Computed values

At the r²SCAN level, the (010) surface of CoNiP6 (C2/m) (no spin) shows a surface energy of 1.04 J/m².
At the r²SCAN level, GdAlTeO6 (P-31c) shows a density of 6.20 g/cm³, an energy above competing phases of -11 meV/atom and a cohesive energy of 5.55 eV/atom.
According to HSE, Ba3Pb3TiNb4O18 (R3m) has a magnetic moment of 0.00 μB per atom.
According to r²SCAN, SmNi2B2C (I4/mmm) has a resistivity at 300 K of a square wire 8 nm wide in r2SCAN of 27.8 μΩ cm.
At the HSE level, CsTlCdTe3 (Cc) shows a calculated band gap of 1.34 eV.
According to r²SCAN, Mg4B2O3 (P-3m1) has a formation energy of -1.99 eV per atom.
At the r²SCAN level, Ba2SrC6F5 (P63/mmc) shows a volume of 13.2 Å³ per atom.
According to r2SCAN+U, the (11-21) surface plane of manganese pyroantimonate (P31) (remark: may be polar) has a surface energy of 1.24 J/m².
According to Boltzmann equation in the hybrid HSE06, CsGaSCl2 (Pnma) (temperature: 300) has a mean width of the phonons, as a share of their frequency, at 300 K by the Boltzmann equation in HSE06 of 13.89 %.
According to r²SCAN, the (100) surface of HgGa2O4 (Fd-3m) has a surface energy of 0.83 J/m².
At the r²SCAN level, MgZnO2 (Pna21) (temperature: 300) shows a lattice thermal conductivity along c at 300 K by the Boltzmann equation in r2SCAN of 28.62 W/(m K).
According to r²SCAN, Sr3CaSc3In4GaO16 (Pm) has a volume of 12.5 Å³ per atom.
At the Boltzmann equation in r2SCAN level, CoAl5Te3O18 (Cmm2) (temperature: 300) shows a mean lattice thermal conductivity at 300 K by the Boltzmann equation in r2SCAN of 28.53 W/(m K), a lattice thermal conductivity in r2SCAN at 300 K in the worst direction of 27.2 W/(m K), a ratio of the best direction's lattice thermal conductivity to the worst's at 300 K by the Boltzmann equation in r2SCAN of 1.08 and a mean width of the phonons, as a share of their frequency, at 300 K by the Boltzmann equation in r2SCAN of 0.58 %.
According to r2SCAN+DMFT at 600 K with no U on the anions, MgMo2O4 (Fd-3m) (double counting: following, bands: r2scan, kelvin: 600, wavelength: 633) (remark: as a metal, which may be false) has a gap of the paramagnet in DMFT's optics of 0.0 eV, a reflectance at 633 nm by DMFT of 30 %, an absorption coefficient at 633 nm by DMFT of 23.2 per μm, a weight of the conductivity under 0.5 eV by DMFT, as a share of the bands' of 74 %, a solar absorptance of a metal's flat surface by DMFT of 56 % and a daylight transmittance of a metal's 10 nm film by DMFT of 84 %.
At the PBEsol, with HSE06's band energies level, ZnAl2SnAs4 (I-42m) (carriers: electrons) shows an acoustic phonons' share of the electrons' resistance, to the nearest 5% of 5 % and an electrons' density-of-states mass on HSE06's bands of 0.30 mₑ.
According to r2SCAN+U, NaNi2O4 (Imma) has a magnetic moment of 0.14 μB per atom.
According to r2SCAN+rVV10, HgGa2Si6S2 (P-3m1) has a formation energy of -0.23 eV per atom.
As measured, IrTe2 (C2) has a volume of 23.77 Å³/atom (100 K, diffraction). At the vdW-DF-cx level, iridium ditelluride (P-1) shows a volume of 23.9 Å³ per atom.
At the r2SCAN+rVV10 level, Sr2LaO3 (R-3m) shows a magnetic moment of 0.00 μB per atom.
According to r2SCAN, from the optical spectrum, Sr3FeVReO9 (P-3m1) has a plasma energy of the free electrons of 2.38 eV.
At the G₀W₀@r2SCAN level, Sc2CF (P4/mmm) shows a lifetime of electrons at 2 eV by G0W0 of 3.0 fs, an inelastic mean free path of electrons at 2 eV by G0W0 of 1.0 nm, an inelastic mean free path of electrons at 5 eV by G0W0 of 0.3 nm, a lifetime of holes at 2 eV by G0W0 of 8.7 fs and an inelastic mean free path of holes at 2 eV by G0W0 of 3.2 nm.
According to r²SCAN, CaNd3Te4 (R-3m) has a bulk modulus of 55 GPa.
In experiments on Mg2Ge (Fm-3m), the formation enthalpy is -103 kJ/mol (least negative of the published measurements). According to HSE, antifluorite magnesium germanide has a formation energy of -0.32 eV per atom.
At the harmonic phonons (r2SCAN+U, with PBEsol+U's Born charges) level, NiHfO3 (R3c) shows a lowest optical phonon at Γ (negative if imaginary) by r2SCAN+U of 144 cm⁻¹, a highest phonon at Γ without the LO shift by r2SCAN+U of 751 cm⁻¹, a lowest phonon among the waves that double the cell (negative if imaginary) by r2SCAN+U of 83 cm⁻¹, a most imaginary phonon (negative, or 0 if there is none) by r2SCAN+U of 0 cm⁻¹, a top of the phonon spectrum by r2SCAN+U of 751 cm⁻¹ and a mean phonon frequency by r2SCAN+U of 344 cm⁻¹.
According to HSE, Ti3Po2O10 (P-4m2) has an electronic permittivity of 7.23, a lowest optical vibration at Γ of -297 cm⁻¹ and a highest vibration at Γ, with the longitudinal shift of 790 cm⁻¹.
At the Boltzmann equation in r2SCAN level, VF2 (Pbca) (temperature: 300) (remark: without scattering by spins) shows a mean lattice thermal conductivity in r2SCAN at 300 K of 8.87 W/(m K), a lattice thermal conductivity in its worst direction at 300 K by the Boltzmann equation in r2SCAN of 7.35 W/(m K) and a ratio of the best direction's lattice thermal conductivity to the worst's at 300 K by the Boltzmann equation in r2SCAN of 1.37.
According to r²SCAN, CoNi2Pt (P4/mmm) has a bulk modulus of 215 GPa.
At the r2SCAN+rVV10 level, ZrSn2Se4 (C2/m) shows a magnetic moment of 0.00 μB per atom.
At the r²SCAN level, Rb2Ba3Ta2W2O15 (P-3m1) shows a density of 7.30 g/cm³, an energy above competing phases of 12 meV/atom and a cohesive energy of 6.33 eV/atom.
At the r²SCAN level, HfWCo2Si2 (P-4m2) shows a magnetic moment of 0.00 μB per atom.
At the r2SCAN+rVV10 level, BaSbF5 (P4/nmm) shows a density of 5.21 g/cm³, an energy above competing phases of 25 meV/atom and a cohesive energy of 4.64 eV/atom.
At the r2SCAN+rVV10 for the defects, against the other code's G0W0 band edges level, SnGeTe2 (R3m) shows a p-type doping limit above G0W0's valence-band top of -0.16 eV and a n-type doping limit below G0W0's conduction-band bottom of 0.26 eV.